{"formula": "PtHg₂ intermetallic", "sg": "P4/mmm", "observed": "volume = 21.33 Å³/atom (diffraction)", "xc": "optB86b-vdW", "V/N [A^3/atom]": 22.4}
{"formula": "monoclinic CuMnO₂", "xc": "PBE+D3", "remark": "in its own antiferromagnetic order", "net magnetic moment μ [μ_B/atom]": 0.00}
{"formula": "senarmontite (antimony trioxide)", "observed": "band gap = 4.2 eV (senarmontite)", "xc": "HSE06+D3", "computed bandgap [eV]": 4.06}
{"formula": "B₃Cd₄LuO₁₀", "sg": "Cm", "xc": "HSE06", "heat of formation [eV/atom]": -2.10}
{"formula": "BiCdClO₂", "sg": "P2₁/m", "xc": "HSE06", "computed bandgap [eV]": 3.98}
{"formula": "perovskite potassium magnesium fluoride", "sg": "Pm-3m", "observed": "refractive index = 1.404 (powder, at 589 nm, grain immersion)", "xc": "r2SCAN+D3", "remark": "of the electrons alone, at long wavelengths", "index of refraction (n)": 1.43, "Δn": 0.000}
{"formula": "strontium copper oxychloride", "sg": "I4/mmm", "observed": "electronic permittivity = 3.8 (quoted experimental value)", "xc": "PBE0", "ε_inf": 3.68}
{"formula": "half-Heusler PtSnTi", "observed": "a = 6.16 Å (diffraction)", "xc": "HSE06+D3", "lattice constant a [Å]": 6.084}
{"formula": "LiCrGe2O6", "sg": "P21/c", "xc": "PBE+U", "computed direct gap E_g^dir [eV]": 2.70}
{"formula": "chromium germanium carbide MAX phase", "xc": "MS2", "V/N [A^3/atom]": 11.4}
{"formula": "MgCu2-type NdPt₂", "observed": "volume = 18.98 Å³/atom (diffraction)", "xc": "revPBE", "V/N [A^3/atom]": 20.1}
{"formula": "K₃GdF₆ (potassium gadolinium fluoride)", "sg": "P2₁/c", "xc": "RPBE", "highest vibrational frequency at Γ including longitudinal-transverse optical splitting [cm^-1]": 418}